Computed values

According to vdW-DF-cx, RuGa2 in Fddd has a lattice constant a of 4.730 Å, a lattice parameter b of 8.169 Å and a c lattice constant of 8.691 Å. Measurements on RuGa2 (Fddd) find a = 8.19, c = 8.712 Å (orthorhombic TiSi2 type, ceramic, powder XRD, on the paper's own axes). According to MS2, ThSi2-type Si2U has a lattice constant a of 3.849 Å and a c lattice constant of 13.894 Å. Experimentally, it has a = 3.98 Å (X-ray diffraction). According to r²SCAN, I4SeTl6 in P4/mnc has a lattice constant a of 9.333 Å and a c lattice constant of 9.864 Å. Experimentally, it has a = 9.18, c = 9.68 Å. According to BLYP, CMgNi3 in Pm-3m has a lattice constant a of 3.867 Å. When it is measured, a = 3.81 Å (powder).